With MGGAC, we obtain for CTaTi$_{2}$ in P6$_{3}$/mmc (at 15 GPa) a density of states within about 0.2 eV of the Fermi level of 0.751 states/eV per atom. Calculations on AsBaHfO$_{8}$P in Cm (+1.6% biaxial strain in the (100) plane) with PET-OMat-S (machine-learned potential) yield a volume of 16.3 Å³/atom. With GLLB-SC, we obtain for NaInHfF6 in P312 (+1% biaxial strain in the (10-10) plane) (remark: doubtful) a hole mass (harmonic mean over directions) of 2.858 m_e. Calculations on CoCrPt$_{6}$ in P4mm (-2% biaxial strain in the (001) plane) with HSEsol yield a calculated band gap of 0.00 eV. Calculations on BaO$_{6}$ScTi$_{2}$ in P4/mmm with DFT-r2SCAN yield a volume of 11.9 Å³/atom. Calculations on F$_{8}$Na$_{3}$Ta in C2/c (+2% biaxial strain in the (100) plane, other dimensions held) with DFT-r2SCAN (remark: doubtful) yield an energy relative to the unstrained cell of 2.195 meV/atom. Calculations on NbW$_{8}$ in I4/mmm with DFT-r2SCAN yield a volume of 16.2 Å³/atom. With DFT-PBEsol, we obtain for Hf$_{3}$PtSb$_{2}$Zr$_{3}$ in P-62m (+1% biaxial strain in the (11-20) plane) a density of states within about 0.2 eV of the Fermi level of 0.633 states/eV per atom, an energy relative to the unstrained cell of 2.944 meV/atom and a mean in-plane stress, positive in tension of 2.179 GPa. Calculations on GaPd$_{2}$Y$_{4}$Zn in R-3m with PBEsol+DMFT yield a largest lasting moment of a d shell in the paramagnet of 0.022 μB, a largest instantaneous moment of a d shell of 0.755 μB and a mass enhancement of the quasiparticles of 1.006. Calculations on AlCo$_{2}$Zr in Pm-3m with MS0 yield a density of states within about 0.4 eV of the Fermi level of 0.448 states/eV per atom, a spin polarisation near the Fermi level of 25.88 % and a largest spin moment on one atom of 1.036 μB. Calculations on CuF$_{6}$Sn in I4/m with DFT-PBEsol yield a volume of 15.0 Å³/atom. In the lab, CuF6Sn (R-3) shows a volume of 13.12 Å³/atom (diffraction). Calculations on Cu3Au-type Cu$_{3}$Pt (-1% biaxial strain in the (110) plane) with DFT-r2SCAN yield a density of 12.93 g/cm³, a mean distance to the nearest neighbour of 2.579 Å, a shortest distance from Pt to its first shell of neighbours of 2.579 Å, a longest distance from Pt to its first shell of neighbours of 2.633 Å and a strain normal to the (110) plane of 1.053 %. With HSE06@PBE, we obtain for CuPt-ordered GaP$_{0.5}$As$_{0.5}$ (at 1 GPa) a calculated smallest direct gap of 1.863 eV. Measurements on GaP0.5As0.5 (alloy, F-43m) find a smallest direct gap of 2.04 eV (polycrystal, 1e+17 carriers per cm³, 300 K, electroreflectance). Calculations on IrNi$_{2}$Sc$_{4}$Zn in R-3m (-1% uniaxial strain along [1-100]) with PBEsol+DMFT yield a largest lasting moment of a d shell in the paramagnet of 0.089 μB, a largest instantaneous moment of a d shell of 1.016 μB and a mass enhancement of the quasiparticles of 1.141. With DD-r2SCANH, we obtain for C$_{8}$H$_{4}$N$_{2}$S$_{2}$ in P2$_{1}$/c (at 2 GPa) a calculated band gap of 4.47 eV. Calculations on CaFe$_{2}$Si$_{2}$ in I4/mmm (-1% uniaxial strain along [001]) with DFT-PBEsol yield a mean transverse strain of 0.385 %. Calculations on Co$_{3}$Mo$_{3}$Nb in P-6m2 with DFT-r2SCAN yield a volume of 13.4 Å³/atom. Calculations on At$_{3}$P in R-3 with HSE06+D3(BJ) yield a lowest optical phonon at the zone centre (negative if imaginary) of 31.94 cm⁻¹. With mTASK, we obtain for Mg$_{2}$O$_{5}$Te in Cmcm a mean electron effective mass of 0.62 m_e. With PET-OMat-S (machine-learned potential), we obtain for MgPbS$_{3}$SeSn$_{2}$ in Cm a shear modulus (Hill average) of 21.92 GPa, a Young's modulus (Hill average) of 54.61 GPa, a Poisson's ratio (Hill average) of 0.246, a longitudinal speed of sound in a polycrystal of 3.492 km/s, a transverse speed of sound in a polycrystal of 2.027 km/s and an elastic Debye temperature of 228.8 K. With r2SCAN+D3(BJ), we obtain for CO$_{2}$ in Pa-3 (+3% uniaxial strain along [110]) (remark: doubtful) a hole mass (harmonic mean over directions) of 4.102 m_e. With optB88-vdW, we obtain for OSnZn$_{3}$ in Pm-3m a formation energy of -0.22 eV/atom. With rev-vdW-DF2, we obtain for PtS$_{3}$Se$_{3}$Sn$_{2}$ in P3m1 (-0.5% uniaxial strain along [1-100]) an energy relative to the unstrained cell of 0.195 meV/atom and a uniaxial stress, positive in tension of -0.531 GPa. With r2SCAN+rVV10, we obtain for Fe$_{2}$Ni$_{9}$Pt in P4/mmm a density of states within about 0.4 eV of the Fermi level of 0.833 states/eV per atom, a spin polarisation near the Fermi level of -59.96 % and a largest spin moment on one atom of 3.106 μB. Calculations on AuNaO$_{2}$ in Cmcm with DFT-PBEsol yield a mean electron effective mass of 0.73 m_e. With DFT-PBEsol, we obtain for As$_{4}$CdGa$_{4}$Se in R3m (+2% uniaxial strain along [11-20]) an energy relative to the unstrained cell of 2.538 meV/atom and a uniaxial stress, positive in tension of 1.798 GPa. With DFT-HSE06, we obtain for NbTiN in P4/nmm (on the lattice of NbCrN) a density of states within about 0.2 eV of the Fermi level of 0.547 states/eV per atom, an elastic constant C11 of 496.3 GPa, an elastic constant C12 of 300.9 GPa, an elastic constant C13 of 395.3 GPa and an elastic constant C44 of 139.4 GPa. With DFT-r2SCAN, we obtain for Al$_{4}$IrPt$_{2}$ in C2/m a density of states within about 0.2 eV of the Fermi level of 0.314 states/eV per atom. With r2SCAN-L, we obtain for WTe2 in P-6m2 (remark: doubtful: it includes the strain energy of another functional's geometry) a formation energy of -0.08 eV/atom. Experiment gives WTe2 (Pmn21) a formation enthalpy of -38 kJ/mol (single crystal, 298.15 K, fluorine combustion calorimetry). With PET-OMat-S (machine-learned potential), we obtain for Mo$_{8}$Nb$_{2}$Ta in C2/m (+2% biaxial strain in the (001) plane, other dimensions held) an energy relative to the unstrained cell of 19.86 meV/atom and a mean in-plane stress, positive in tension of 9.277 GPa. With evGW@r2SCAN, we obtain for I$_{2}$Zn in R-3m a calculated smallest direct gap of 3.845 eV. As measured, I2Zn (I41/acd) has a band gap of 4.75 eV. With DFT-PBEsol, we obtain for C13H11Br2N2Sb in Cm (+1% biaxial strain in the (001) plane) a volume of 13.3 Å³/atom. Measurements on unstrained C13H11Br2N2Sb (Cm) find a volume of 12.23 Å³/atom (120 K, diffraction).